DFT results

Calculations on MgZnSSe in R3m with GGA-PBEsol yield a crystallographic density D_x of 3.723 g/cm3, a nearest-neighbor distance averaged over all atoms of 2.415 Å, a unit cell dimension a of 3.965 Å, a unit-cell parameter c of 19.72 Å and an average of the 4 shortest interatomic distances from the Mg site of 2.487 Å.
With DFT-LDA, we obtain for PbCdSe2 in R-3m a lowest q = 0 optical phonon frequency ν_opt (minus sign if imaginary) of 63.20 cm^-1.
With GGA-PBEsol, we obtain for delafossite CuGaO2 in R-3m an elastic constant C33 of 497.3 GPa, an elastic constant C44 of 30.26 GPa, a Hill-averaged Poisson ratio of 0.335, a polycrystalline longitudinal sound velocity of 6.305 km/s, a polycrystalline transverse sound velocity of 3.138 km/s and a θ_D from the mean sound velocity of 472.2 K.
Calculations on chalcopyrite CuAlS2 with GGA-PBEsol yield a bulk modulus B of 91 GPa. Experimentally, it has a bulk modulus of 94 GPa (chalcopyrite).
Calculations on rock-salt YAs with r2SCAN meta-GGA yield a cell volume per atom of 24.7 A^3/atom. Experimentally, it has a volume of 24.21 Å³/atom (diffraction).
Calculations on TiSiC2 in P-4m2 (-2% biaxial strain in the (110) plane) with MACE-MPA-0 (machine-learned potential) yield an E(ε) − E(0) of 4.929 meV atom⁻¹ and an average of the two in-plane principal stresses (tension taken as positive) of -3.517 GPa.
With PET-OMat-S (machine-learned potential), we obtain for antifluorite Li2Se a directionally averaged lattice thermal conductivity κ_L at 300 K of 8.640 W/mK and a mean κ_lat of the monoisotopic crystal at T = 300 K of 9.260 W/mK.
Calculations on fcc La with GGA-PBE yield a cell volume per atom of 37.7 A^3/atom. Experiment gives it a volume of 37.03 Å³/atom (diffraction).